crystal & space group & case & functional & remark & highest phonon wavenumber at q = 0 (without LO–TO splitting) [cm⁻¹] & expt. \\
\hline
Li$_{6}$SiTe & Pmmm & - & PET-MAD-S 1.6 (machine-learned potential) & without LO-TO splitting & 471 & - \\
rock salt vanadium monohydride & - & - & DFT-PBE & without LO-TO splitting & 1003 & - \\
GeSi$_{5}$C$_{6}$ & P3m1 & (0001) plane strained biaxially by -4.5% & DFT-PBE & without LO-TO splitting & 958 & - \\
cuprite red copper oxide & - & uniaxially strained by +1.5% along [001], zero transverse strain & MACE-MPA-0+D3(BJ) (machine-learned potential) & without LO-TO splitting & 618 & unstrained Cu2O (cuprite, Pn-3m): highest zone-centre phonon = 605 cm⁻¹ (single crystal, infrared reflectance with Kramers-Kronig transformation) \\